compound & space group & case & expt. & method & remark & result \\
\hline
PbYPS & P4/mmm, #123 & -1.2% biaxial strain parallel to (001) & - & PBE & - & volume 24.1 Å³ per atom \\
AlAs$_6$GaIn$_4$ & Cm, no. 8 & under 2 GPa pressure & - & PBEsol+D3(BJ) & doubtful: the gap is so narrow that the bands may be crossed or inverted & theoretical smallest direct gap 0.114 eV \\
Mo & P63/mmc & - & - & r2SCAN & - & density of states within about 0.2 eV of the Fermi level 1.169 states/eV per atom; mean Fermi velocity 5.463 10⁵ m/s \\
WTiCs$_2$Cl$_6$ & P-3m1, #164 & - & - & PBE & - & density of states within about 0.2 eV of the Fermi level 0.280 states/eV per atom \\
monoclinic Gd2O3 & C2/m & -1.2% biaxial strain in the (001) plane & - & PBEsol & - & largest spin moment on one atom 6.781 μB; energy relative to the unstrained cell 3.914 meV/atom; mean in-plane stress, positive in tension -3.449 GPa \\
ordered Mg$_{0.5}$Hg$_{0.5}$F$_2$ & Cmmm, #65 & - & - & PBE & - & density 5.790 g/cm³; mean distance to the nearest neighbour 2.074 Å; lattice constant a 7.193 Å; lattice constant b 7.271 Å; lattice constant c 3.300 Å; mean distance from the Hg site to its 6 nearest neighbours 2.334 Å \\
CuSnO$_2$ & P4/nmm, #129 & - & - & PBEsol & - & density of states within about 0.2 eV of the Fermi level 0.392 states/eV per atom \\
VW$_3$GeSi$_7$ & I4mm, #107 & - & - & PBE & - & density 8.778 g/cm³; mean distance to the nearest neighbour 2.591 Å; lattice constant a 4.564 Å; lattice constant c 15.83 Å; mean distance from the V site to its 10 nearest neighbours 2.610 Å \\
aluminium chloride & P321, #150 & - & - & PBE+D3(BJ) & - & mean electronic relative permittivity 3.667 \\
CsRbSnBr3I3 & C2 & - & - & PET-OMAD-S (machine-learned potential) & - & energy of formation -1.20 eV per atom \\
rock-salt SrSe & - & - & electronic permittivity 4.33 (rock salt (B1)), refractive index 2.252 (at 540 nm) & PBE & - & mean electronic relative permittivity 5.169; long-wavelength refractive index (mean over directions) 2.274; birefringence (extraordinary less ordinary index) 0.000 \\
NbTa$_7$C$_2$N$_2$ & Pm, #6 & -2.4% biaxial strain parallel to (010) & - & PBEsol & - & density of states within about 0.4 eV of the Fermi level 0.349 states/eV per atom; energy relative to the unstrained cell 27.49 meV/atom; mean in-plane stress, positive in tension -14.16 GPa \\
SnPbBa$_2$O$_6$ & P4/mmm, #123 & -2.25% biaxial strain parallel to (001) & - & PET-MAD-S 1.6 (machine-learned potential) & - & volume 14.5 Å³ per atom \\
Hf$_2$FeNaF$_{11}$ & C2/m, #12 & - & - & PBE+U & - & net moment 0.27 μB per atom \\
spinel Al$_2$CdS$_4$ & Fd-3m, #227 & - & Al2CdS4 (I-4): highest zone-centre phonon 449 cm⁻¹ (single crystal, Raman scattering) & PBEsol & without LO-TO splitting & top optical phonon 432 cm⁻¹ \\
ordered Mg$_{0.75}$Zn$_{0.25}$O & Pm-3m, #221 & - & - & LDA & - & Poisson's ratio (Hill average) 0.230; longitudinal speed of sound in a polycrystal 8.596 km/s; transverse speed of sound in a polycrystal 5.091 km/s; elastic Debye temperature 804.0 K \\